First-principles data

Task: estimate the DFT-r2SCAN result for BiNbO4 (P-1).
Answer: calculated Eg^dir 3.062 eV
As measured, it has a band gap of 3.36 eV (powder, diffuse reflectance).

Q: What does GW (G0W0@PBE) give for Al4P3As (Amm2, orthorhombic) (biaxially strained by +1% in the (001) plane)?
A: The calculated Eg^dir is 2.084 eV.

Task: estimate the PBE+D3 result for cubic GaN.
Answer: calculated Eg^dir 1.557 eV
In the lab, it shows a band gap of 3.3 eV (zincblende, low temperature).

Task: estimate the PBE0@PBE result for LiZnF3 (Cmcm) (at 8 GPa).
Answer: calculated Eg^dir 8.238 eV